Computed values

r2SCAN, of the electrons alone, at long wavelengths gives BiMg2O2(PO4) in Cmcm a double refraction of 0.135 and a real part of the refractive index of 1.818. DFT (r2SCAN) gives ZrAuGa in P-6m2 a compression modulus of 138 GPa. hybrid DFT (HSE06) gives Mg2Sn2AsP3 in C2 a calculated energy gap of 1.92 eV. hybrid DFT (HSE06) predicts that Gd2ZrO5 in P21/c (remark: the magnetic order is undecided) has a net magnetization of 0.00 μB per atom. PBE0 gives SrCu2O2 in I4_1/amd a volume of 14.8 Å^3/atom. r2SCANh predicts that Sc2TiO5 in Cmc2_1 has an enthalpy of formation of -3.70 eV/atom. r2SCAN+rVV10 gives the (10-11) Sc2SbTe surface in P6_3/mmc a surface energy per unit area of 0.99 J m⁻². DFT (r2SCAN) predicts that Ti2InC in P6_3/mmc has a smallest principal value of the phonon-limited resistivity tensor at room temperature of 8.74 μΩ cm. isotropic Eliashberg theory in r2SCAN gives ZrNb2C2 in Immm a T_c from the isotropic Eliashberg equations using r2SCAN with any SOC correction applied of 0.0 K. HSE06 with spin-orbit coupling where it matters, over all directions gives stannite Cu2HgGeTe4 in I-42m a conduction-band effective mass of 0.15 m_e. a learned potential, harmonic, on a structure that the potential relaxed and DFT didn't gives Ni7SbAs2 in P6_3cm (element: Sb) a minimum optical mode frequency at Γ from a machine-learning force field (MLFF, imaginary modes negative) of 34 cm⁻¹, a highest zone-centre mode wavenumber from an ML force field neglecting LO/TO splitting of 313 cm⁻¹, a lowest vibrational wavenumber among modes that double the unit cell (machine-learned force field, negative when imaginary) of 24 cm⁻¹, an imaginary soft-mode frequency from an ML potential (most negative value, 0 if none) of 0 cm⁻¹, a maximum phonon frequency (machine-learning potential) of 314 cm⁻¹ and a first moment of the normalised phonon DOS from a machine-learned potential of 170 cm⁻¹. hybrid DFT (HSE06) gives KLiS in P4/nmm a calculated E_g (direct) of 4.30 eV. r2SCAN+rVV10 predicts that Ag2In2Te3Se in C2 has a volume of 31.9 Å^3/atom. r2SCAN+rVV10 predicts that the (2-1-13) surface of Bi3GeSe6 in R3 has a surface energy per unit area of 0.31 J m⁻². DFT (r2SCAN) predicts that Ca2Hf7O16 in R-3 has a volume of 12.2 Å^3/atom. Experimentally, it has a volume of 12.21 Å³/atom (diffraction). at 0 K, r2SCAN predicts that defect chalcopyrite HgGa2Se4 in I-4 has a maximum clamped Pockels coefficient r^S of 6.75 pm/V, a largest clamped electro-optic figure of merit n³r/ε with ε along the field of 11.04 pm/V and a clamped Pockels figure of merit n³r maximised over direction of 138.9 pm/V.